[r2SCAN] L21 Co2FeSi (211): surface energy γ = 2.66 J/m^2
[r2SCAN with the coupling to phonons] cubic TbAl [Pm-3m, #221]: electronic specific heat coefficient γ calculated with r2SCAN = 1.79 mJ/(mol K²)
[r2SCAN+rVV10] NbSeBr3 [P2/c]: volume = 28.3 Å³/atom; vs experimental value: volume 28.31 Å³/atom (293 K, diffraction)
[HSE06+D3] BaSnSeS2 [Pnma]: calculated band-gap energy = 1.47 eV
[r2SCAN] wurtzite GeC: modulus of rigidity (G) = 164 GPa, Young's modulus of elasticity = 382 GPa
[derived from AMSET without the carriers' screening of phonons (r2SCAN's bands fitted to HSE06's, with spin-orbit coupling), and from the phonons' Boltzmann equation (r2SCAN+U+rVV10)] monoclinic TlCuO [P2_1/m, #11]: maximum n-type thermoelectric figure of merit at 900 K (κL scaled from 300 K) = 1.25
[r2SCAN] hexagonal LiPdBi [P6_3/mmc, #194]: ρ_calc = 9.19 g/cm³, energy above the convex hull of competing phases = 21 meV per atom, cohesive energy per atom = 3.09 eV/atom, total DOS at the Fermi energy = 0.33 per eV per atom
[r2SCAN] rhombohedral BaPt2Cu (10-14) [R-3m, #166]: work function = 3.35 eV
[HSE06] tetragonal AgHg2AlTe4 [I-42m, #121]: enthalpy of formation = -0.39 eV/atom
[Boltzmann equation in r2SCAN+U] orthorhombic Mg3VO4 [Cmmm, #65], temperature: 300, grain: 20 (remark: without scattering by spins): average lattice thermal conductivity at room temperature from the Boltzmann transport equation with r2SCAN+U = 31.09 W m⁻¹ K⁻¹, lattice thermal conductivity along the least conductive direction at room temperature (BTE, r2SCAN+U) = 27.68 W m⁻¹ K⁻¹, ratio of maximum to minimum directional lattice thermal conductivity at room temperature from the Boltzmann transport equation with r2SCAN+U = 1.26, mean phonon thermal conductivity κph at room temperature and 20 nm grain size calculated using r2SCAN with a Hubbard U correction = 10.8 W m⁻¹ K⁻¹
[r2SCAN+rVV10] Ti2Ta3 [R-3m]: highest magnetic moment on any atom = 0.61 μB, μ0M = 0.00 T, spin polarization ratio at the Fermi energy (absolute value) = 0.00 %, ferromagnetic stabilization energy relative to the lowest competing magnetic order = -4 meV per magnetic atom
[r2SCAN] monoclinic ScTi(BO3)2 (21-1) [P2_1/c, #14]: ionisation energy = 4.07 eV
[r2SCAN] 2H-CuScO2 (21-30): surface energy γ = 1.11 J/m^2
[r2SCAN+U] orthorhombic KVO3 [Pbcm, #57]: volume = 15.7 Å³/atom; vs experimental value: volume 15.87 Å³/atom (diffraction)
[r2SCAN] orthorhombic Ga2TiO5 [Pnma, #62]: bulk elastic modulus = 131 GPa
[HSE06] MgBeMo3O8 [P3m1]: net magnetic moment μ = 0.00 Bohr magnetons per atom
[r2SCAN, from the Fermi surface] orthorhombic HoRuGe [Pnma, #62]: directionally averaged Drude plasma energy = 3.00 eV
[r2SCAN+U] cubic ZnCoCr4O8 [F-43m, #216]: volume = 10.3 Å³/atom
[rev-vdW-DF2] tetragonal Sr2Te5Cl2 [P-4m2, #115]: net magnetic moment μ = 0.00 Bohr magnetons per atom
[r2SCAN] monoclinic Cs2CuNbTe4 [C2, #5]: volume = 40.8 Å³/atom
[r2SCAN+rVV10] rhombohedral TlPb6Bi3 [R-3m, #166]: plasma frequency along the a axis = 7.56 eV, b-axis plasma frequency = 7.56 eV, unscreened plasma frequency along c = 4.39 eV, highest Drude plasma frequency along any direction = 7.56 eV
[r2SCAN] tetragonal MgRuSn4 [I4/mcm, #140]: hyperbolic bandwidth = 0.07 eV, C* (CIE L*C*h) = 3, L* colour parameter = 81, a* (redness/greenness) = 0.00, colour coordinate b* = 3, minimum plasma frequency over polarization directions = 1.75 eV
[HSE06] CuIrO2 [R-3m]: calculated band-gap energy = 2.47 eV
[r2SCAN+rVV10] LiVCl6 [R-3], (10-10) surface (remark: perhaps lowered by a distortion): surface energy γ = 0.30 J/m^2
[strained cells' levels (r2SCAN, without spin-orbit coupling)] stannite Cu2CdSiTe4 [I-42m, #121], temperature: 300, bands: hse06, carriers: holes, doping: 19: hole deformation potential Ξh = 2.1 eV
[r2SCAN] olivine-type Mg2GeSe4: enthalpy of formation = -0.99 eV/atom
[r2SCAN] Ta3Ru2 [C2/m]: volume = 16.0 Å³/atom
[r2SCAN] orthorhombic VSi2 [Fddd, #70]: enthalpy of formation = -0.45 eV/atom; vs experimental value: VSi2 (P6222): formation enthalpy -125.52 kJ/mol, or -0.43364 eV/atom (298 K)
[full matrix elements in PBEsol, on HSE06's bands] chalcopyrite CuBSe2 [I-42d]: hole mobility μh (full matrix elements) = 760 cm2/V·s
[r2SCAN] hexagonal YbTe [P6_3/mmc, #194]: ρ_calc = 7.91 g/cm³, energy above the convex hull of competing phases = 49 meV per atom, cohesive energy per atom = 3.92 eV/atom
[perturbation theory (r2SCAN)] orthorhombic ordered SnTe0.2S0.8 [Cmc2_1, #36], temperature: 600, bands: hse06, carriers: holes, doping: 19: ε∞ (AMSET input) = 11.2
[r2SCAN] Ti6Ta5NbN14 [P1]: second-highest principal plasma energy divided by the highest = 0.70, solar absorptivity of a planar surface = 37 %, visible light transmittance of a film 10 nm thick = 43 %, Q_LSP (−ε′/ε″) at 633 nm = 1.02, R(633 nm) = 71 %, absolute reflectance anisotropy between polarizations at 633 nm = 2 points